Within SevenNet-l3i5 (machine-learned potential), Ca4AsPF2 (Pmm2) is found to have a B_0 of 50 GPa.
Within DFT (r2SCAN), L12-ordered Fe₃Pt (-3% biaxial strain in the (111) plane) (remark: without LO-TO splitting) is found to have a highest phonon wavenumber at q = 0 (without LO–TO splitting) of 300 1/cm.
Within DFT (PBEsol), MgPdF6 (Fm-3m) is found to have a total (electronic + ionic) dielectric constant of 4.9.
Within optPBE-vdW, BaCdAu₂Zn (F222, orthorhombic) is found to have a cell volume per atom of 25.5 Å^3/atom.
Within optB88-vdW, CuIrGa₂ (Fm-3m, cubic) (on the lattice of LiIrGa2) is found to have a calculated band-gap energy of 0.00 eV.
dimolybdenum carbide (P-3m1, trigonal) (on the lattice of Ta2C) was studied in DFT (r2SCAN), where its ab-plane ρ × λ equals 9.398 10⁻¹⁶ Ω m² and its ρλ figure of merit for c-axis transport equals 6.400 10⁻¹⁶ Ω m².
Within hybrid DFT (HSE06), ordered Cs₀.₂Na₀.₈Cl (Immm, orthorhombic) is found to have a calculated smallest valence-to-conduction band gap at the same k-point of 6.002 eV.
Within PET-MAD-S 1.6 (machine-learned potential), Sn3Ge5 (Cm) is found to have a formation energy per atom of 0.05 eV atom⁻¹.
C16 Zr₂Ni (I4/mcm, tetragonal) (+2.25% uniaxial strain along [110]) was studied in hybrid DFT (HSE06), where its cell volume per atom equals 18.3 Å^3/atom. In the lab, unstrained Zr2Ni (I4/mcm) shows a volume of 18.47 Å³/atom (diffraction).
Within PET-OMat-S (machine-learned potential), Pd₅Cd (P4/mmm, tetragonal) is found to have a B_0 of 142 GPa.
Within vdW-DF-cx, BaNi₂Ga₂ (I4/mmm, tetragonal) (remark: doubtful: it relaxed to a cell whose proportions differ from the given one's by over 8%) is found to have an average DOS within approximately ±0.2 eV of the Fermi level of 0.701 states/eV per atom.
Within DFT (r2SCAN), YPdGa₆ (P4/mmm, tetragonal) is found to have a lowest optical phonon frequency at Γ (imaginary shown as negative) of 32.81 1/cm.
Within hybrid DFT (HSE06), BaAuGa3 (I4mm) is found to have a B_0 of 59 GPa.
Within DFT (PBEsol), Li₂Zn₃ (P-3m1, trigonal) is found to have a lowest optical phonon frequency at Γ (imaginary shown as negative) of 17.50 1/cm.
Within PBEsol+SOC, ordered BeSi₀.₅Ge₀.₅P₁.₅Sb₀.₅ (P1, triclinic) (remark: doubtful: the gap is so narrow that the bands may be inverted) is found to have an effective mass of electrons of 0.27 m_e.
Within DFT (r2SCAN), TiHfTaGe6 (P2) (at 4.5 GPa) is found to have an average DOS within approximately ±0.2 eV of the Fermi level of 0.274 states/eV per atom.